Simulation summary

Q: What does r2SCAN+rVV10 give for HgB$_2$S$_4$ (space group R$\bar{3}$)?
A: The cell volume per atom is 24.1 Å3/atom.

Q: What does DFT (r2SCAN) give for LiMo$_2$BO$_8$ (space group P2)?
A: The density ρ is 3.91 g/cc and the atomization energy per atom is 5.67 eV per atom.

Task: estimate the DFT (r2SCAN) result for LaMgIrIn4 (space group P4/mmm).
Answer: cell volume per atom 24.1 Å3/atom

Task: estimate the r2SCAN+rVV10 result for FeCoPt$_2$ (space group R$\bar{3}$m).
Answer: density ρ 15.51 g/cc, decomposition energy (negative if stable) 175 meV per atom, atomization energy per atom 5.65 eV per atom and density of states at the Fermi level 0.87 per eV per atom

Task: estimate the DFT-PBE result for ordered BaCrSe$_{1.5}$S$_{0.5}$ (space group Pm).
Answer: magnetic moment per atom 0.00 μB per atom

Q: What does r2SCAN+rVV10 give for RbCr$_2$OSe$_2$ (space group P4/mmm)?
A: The maximum local moment m$_{max}$ is 2.70 μB, the saturation magnetic polarisation J$_s$ is 0.00 T, the Fermi-level spin polarization magnitude is 0.0 % and the lowest energy among non-FM spin configurations, referenced to FM is -106 meV per magnetic atom.

Q: What does r2SCAN+D4 give for tellurium(VI) oxide (space group R$\bar{3}$c)?
A: The enthalpy of formation is -0.99 eV per atom.
Experimentally, it has a formation enthalpy of -83.6 kcal/mol.

Q: What does r2SCAN+rVV10 give for Eu3SBr4 (space group Amm2)?
A: The maximum local moment m$_{max}$ is 6.86 μB, the saturation magnetic polarisation J$_s$ is 1.01 T and the lowest energy among non-FM spin configurations, referenced to FM is 4 meV per magnetic atom.

Task: estimate the DFT (r2SCAN) result for KNa$_2$Ag$_3$As$_2$ (space group R$\bar{3}$m).
Answer: enthalpy of formation -0.41 eV per atom

Q: What does r2SCAN+rVV10 give for BaAu$_2$SnSe$_4$ (space group I222)?
A: The B$_0$ is 32 GPa.

Q: What does r2SCAN+U give for WMnO₃F₃ (space group P1, No. 1)?
A: The shear modulus is 42.5 GPa and the E-modulus is 90 GPa.

Q: What does the Bethe-Salpeter equation (on r2SCAN's bands) give for alpha-quartz silicon dioxide?
A: The S$_1$ exciton binding energy (BSE) is 1.229 eV, the energy offset ΔE of the lowest optically bright exciton from the lowest singlet state is 1046 meV, the splitting between the lowest singlet and the first non-dark singlet is 0.000 meV and the singlet–triplet exchange splitting of the lowest exciton is 246.4 meV.
Experimentally, it has an exciton binding energy of 0.6 eV (α-quartz, single crystal, approximate, absorption edge minus first exciton peak).

Task: estimate the hybrid DFT (HSE06) result for BaCuTeF (space group P4/nmm).
Answer: calculated lowest direct bandgap 1.90 eV
As measured, it has a band gap of 2.3 eV.

Task: estimate the PBE0 result for SrMgF4 (space group Cmcm).
Answer: magnetic moment per atom 0.00 μB per atom

Task: estimate the r2SCAN+rVV10 result for K2BiAs (space group P212121).
Answer: magnetic moment per atom 0.00 μB per atom

Task: estimate the DFT (r2SCAN) result for Rb$_2$CoH$_5$ (space group Fmm2).
Answer: cell volume per atom 18.7 Å3/atom

Q: What does DFT (r2SCAN) give for Th2Re3Mn (space group P63/mmc)?
A: The maximum local moment m$_{max}$ is 3.65 μB, the saturation magnetic polarisation J$_s$ is 0.00 T, the Fermi-level spin polarization magnitude is 0.0 % and the lowest energy among non-FM spin configurations, referenced to FM is -121 meV per magnetic atom.

Task: estimate the DFT (r2SCAN) result for Er$_3$OsSi$_2$ (space group P6$_3$/mcm).
Answer: cell volume per atom 22.7 Å3/atom

Q: What does r2SCAN+rVV10 give for ThGeF$_8$ (space group Cmcm)?
A: The cell volume per atom is 13.5 Å3/atom.

Q: What does r2SCAN+rVV10 give for Cs$_4$CdBi$_2$ (space group P4$_2$/mnm)?
A: The enthalpy of formation is -0.43 eV per atom.

Task: estimate the r2SCAN+rVV10 result for CsFeS$_2$ (space group Immm).
Answer: density ρ 3.71 g/cc, decomposition energy (negative if stable) -68 meV per atom and atomization energy per atom 4.06 eV per atom
Experimentally, CsFeS2 (Immm) has a density of 3.64 g/cm³ (X-ray density, X-ray diffraction).

Task: estimate the r2SCAN+rVV10 result for NbNiTe2 (space group Pmna).
Answer: enthalpy of formation -0.49 eV per atom

Task: estimate the DFT (r2SCAN) result for SrGeN$_2$ (space group P2$_1$2$_1$2$_1$).
Answer: enthalpy of formation -0.71 eV per atom

Q: What does DFT (r2SCAN) give for RbCrH$_2$O (space group C2)?
A: The enthalpy of formation is -0.91 eV per atom.

Q: What does r2SCAN+rVV10 give for RbBiCo2O6 (space group C2/m)?
A: The magnetic moment per atom is 0.00 μB per atom.

Q: What does DFT (r2SCAN) give for Zr5RhSb3 (space group P63/mcm)?
A: The magnetic moment per atom is 0.00 μB per atom.

Task: estimate the DFT-PBE result for AgSeS$_2$ (space group C2).
Answer: cell volume per atom 24.4 Å3/atom

Q: What does hybrid DFT (HSE06) give for Tl2HgBr4 (space group Pbam)?
A: The calculated lowest direct bandgap is 2.65 eV.

Task: estimate the r2SCAN+rVV10 result for AlScMg₂Se₅ (space group P3̄m1, No. 164).
Answer: enthalpy of formation -1.46 eV per atom

Task: estimate the r2SCAN+U result for lithium chromium titanium oxide (space group Imma) (element: Li).
Answer: average binding energy of interstitial Li 1.33 eV per atom, average Li insertion potential vs. Li metal 1.33 V, volumetric strain ΔV/V$_0$ due to filling with Li 1.2 %, lithium atoms accommodated per host formula unit 1 and E$_{hull}$ of the Li-filled phase (that phase excluded from the hull) 42 meV per atom

Task: estimate the r2SCAN+rVV10 result for KSnSb (space group P6$_3$mc).
Answer: enthalpy of formation -0.40 eV per atom

Task: estimate the HSEsol result for barium zinc oxysulfide (space group Cmcm).
Answer: cell volume per atom 18.9 Å3/atom
In the lab, it shows a volume of 19.47 Å³/atom (240 K, diffraction).